DFT results

fcc Ir (space group Fm-3m), +1.6% (111) biaxial strain, out-of-plane dimension fixed
functional: vdW-DF2
density of states within about 0.2 eV of the Fermi level: 1.231 states/eV per atom
mean Fermi velocity: 6.293 10⁵ m/s
Drude plasma energy (mean over directions): 9.309 eV
Drude plasma energy (in the basal plane): 9.325 eV
Drude plasma energy (along c): 9.278 eV
resistivity times mean free path, ρλ (mean over directions): 3.995 10⁻¹⁶ Ω m²
measured: Ir (Fm-3m): product of resistivity and mean free path 3.8 10⁻¹⁶ Ω m² (film, 295 K, by Fuchs' model, Fuchs-Sondheimer fit of resistivity against thickness)

AlGa2N3 (space group Imm2), +2% (001) biaxial strain, out-of-plane dimension fixed
functional: DFT-PBEsol
computed smallest direct gap: 2.179 eV
measured: AlGa2N3 (alloy, P63mc): band gap 4.09 eV (film, photoluminescence peak)

ClF2Na (space group P6_3/mmc)
functional: DFT-PBEsol
static dielectric constant: 7.2

CdO2Rb2 (space group Ibam)
functional: DFT (LDA)
volume: 20.2 Å³ per atom

AgRbSe (space group P6_3/mmc)
functional: r²SCAN0
computed band gap: 1.96 eV

Hf3N8Si3 (space group R-3m)
functional: HISS+SOC
lowest optical phonon at the zone centre (negative if imaginary): 127.5 cm⁻¹

InO4W (space group P2_1/c), -2.4% axial strain in the [100] direction
functional: DFT-PBEsol
density of states within about 0.4 eV of the Fermi level: 0.401 states/eV per atom
energy relative to the unstrained cell: 2.849 meV/atom
uniaxial stress, positive in tension: -3.086 GPa

ordered HgS0.25Se0.75 (space group P3m1)
functional: PET-OMAD-S (machine-learned potential)
elastic constant C44: 11.63 GPa
Poisson's ratio (Hill average): 0.382
longitudinal speed of sound in a polycrystal: 2.938 km/s
transverse speed of sound in a polycrystal: 1.286 km/s
elastic Debye temperature: 142.5 K